Simulation summary

PBEsol run on tetragonal Au₂AlGaS₄ (#82) finished: orientationally averaged effective hole mass (harmonic average) = 0.194 m₀
HISS run on trigonal ZrNb₂ReS₈ (#156), biaxial ε_∥ = +0.8%, (0001) plane finished: largest single-site spin moment (m_max) = 0.677 Bohr magnetons
r2SCAN run on LiCa2BiO (P4/mmm) finished: orientationally averaged effective hole mass (harmonic average) = 0.132 m₀
MEAM (force field) run on MoPt2-type VPt₂ (#71), biaxial ε_∥ = -2.25%, (010) plane finished: volume per atom = 14.1 A^3/atom; vs measured: unstrained VPt2 (Immm): volume 14.39 Å³/atom (diffraction)
vdW-DF run on antiperovskite Mg3NAs (Pm-3m), at 2.5 GPa finished: volume per atom = 15.5 A^3/atom
evGW@r2SCAN run on monoclinic CsRb₅Au₂Br₄ (#12) finished: calculated lowest direct band-gap energy E_dir = 6.002 eV
PET-OMat-S (machine-learned potential) run on monoclinic CaPb₂SnTe₄ (#10), +1.2% uniaxial strain parallel to [001] finished: volume per atom = 34.4 A^3/atom
PBEsol run on rhombohedral Sr₂Au₃Ge (#166), biaxial ε_∥ = -0.75%, (0001) plane (remark: without LO-TO splitting) finished: ω_max(Γ) = 163 cm⁻¹
LDA run on hexagonal RbY₂TlS₄ (#187) finished: lowest optical phonon frequency at Γ (imaginary shown as negative) = 45.31 cm⁻¹
SevenNet-0 (machine-learned potential) run on YSc3Al4Si4 (Cm) finished: volume per atom = 18.1 A^3/atom
PBEsol run on rhombohedral In₃Al₂SbAs₄ (#160) finished: compression modulus = 57 GPa
PET-OMAD-S (machine-learned potential) run on tetragonal TiNb₂Mo₅ (#139) finished: single-crystal elastic constant C44 = 42.93 GPa, VRH Poisson's ratio = 0.372, polycrystalline P-wave velocity = 5.516 km s⁻¹, v_t (polycrystal) = 2.493 km s⁻¹, θ_D from the mean sound velocity = 333.7 K
r2SCAN run on orthorhombic MgCd₃SeTe₃ (#25), -2% uniaxial strain parallel to [010] finished: lowest optical phonon frequency at Γ (imaginary shown as negative) = 31.74 cm⁻¹
LDA run on tetragonal Y₂ZrAs₃ (#139) finished: volume per atom = 21.6 A^3/atom
r2SCAN run on tetragonal HfAlC₂ (#123), +1.2% uniaxial strain parallel to [001] (remark: without LO-TO splitting) finished: ω_max(Γ) = 637 cm⁻¹
PET-OMat-S (machine-learned potential) run on Li5NBr2 (Immm), +2.25% shear strain between [010] and [100] finished: lowest optical phonon frequency at Γ (imaginary shown as negative) = 77.80 cm⁻¹
WC run on cubic RhIn₂ (#225) finished: density of states within about 0.2 eV of the Fermi energy = 0.518 states/eV per atom, mean Fermi speed = 8.436 10⁵ m/s
EAM (force field) run on tetragonal TiTaCu (#129) (remark: without LO-TO splitting) finished: ω_max(Γ) = 243 cm⁻¹
r2SCAN-L run on tetragonal ordered CuS₀.₅Te₀.₅ (#115), ε_biax = +2.4% in the (100) plane, all other strains zero finished: calculated energy gap = 0.00 eV
HSE06 run on monoclinic Cd₂Si₂PSbAs₂ (#5) (remark: without LO-TO splitting) finished: ω_max(Γ) = 459 cm⁻¹
r2SCAN run on monoclinic InGa₂P₂As (#8) finished: crystallographic density D_x = 4.751 g/cm3, average nearest-neighbour interatomic distance = 2.406 Å, cell length a = 13.27 Å, b lattice parameter = 4.003 Å, unit-cell parameter c = 5.688 Å, conventional unit cell angle β = 115.2 deg
mBEEF run on CuAlCOCl4 (P-1), -1% uniaxial strain along [100] (remark: doubtful: the cell may not be fully relaxed) finished: calculated lowest direct band-gap energy E_dir = 4.193 eV
r2SCAN run on orthorhombic Ga₃Al₂P₃As₂ (#44) finished: lowest optical phonon frequency at Γ (imaginary shown as negative) = 69.45 cm⁻¹
r2SCAN run on monoclinic TlSbF₄ (#5), same cell size and shape as TlAsF₄ finished: static k value = 9.7